Calculated properties

When Be2SSe [I-42d] (-3% biaxial strain in the (100) plane) is calculated with PET-OMAD-S (machine-learned potential), the volume is 14.9 Å³/atom. When Sr₂Mg₅Si₃ [P4mm, tetragonal] is calculated with DFT-PBEsol, the volume is 23.5 Å³/atom. When MgTaCo₄Ga₂ [P4/mmm, tetragonal] is calculated with DFT-r2SCAN, the volume is 12.5 Å³/atom. We ran GFN1-xTB (tight binding) on GeSi₁₀C₅ [P3m1, trigonal] and found that its volume is 16.0 Å³/atom. When PbCdF₄ [P4/mmm, tetragonal] (pressure: 5 GPa) is calculated with DFT-PBEsol, the volume is 14.1 Å³/atom. We ran CHGNet 0.3.0+D3(BJ) (machine-learned potential) on GeF₄ [C2/c, monoclinic] and found that its volume is 15.3 Å³/atom. Experimentally, GeF4 (I-43m) has a volume of 16.50 Å³/atom (diffraction). When La₄AuAg₂In [R-3m, rhombohedral] is calculated with DFT-r2SCAN, the volume is 28.2 Å³/atom. We ran PET-MAD-S 1.6 (machine-learned potential) on Cs₂AgBiBr₆ [Fm-3m, cubic] (pressure: 4.5 GPa) and found that its volume is 31.9 Å³/atom. When AgCuAl₂S₄ [I-42m, tetragonal] (pressure: 5 GPa) is calculated with DFT-HSE06, the volume is 18.8 Å³/atom. We ran DFT-PBEsol on Fe₅GaCd₂ [P4/mmm, tetragonal] and found that its volume is 13.5 Å³/atom. When ZnTiF₆ [Fm-3m, cubic] (pressure: 8 GPa) is calculated with PET-MAD-S 1.6 (machine-learned potential), the volume is 13.5 Å³/atom. When SrZn₇O₈ [P3m1, trigonal] is calculated with rigid-ion Morse (force field), the volume is 12.7 Å³/atom.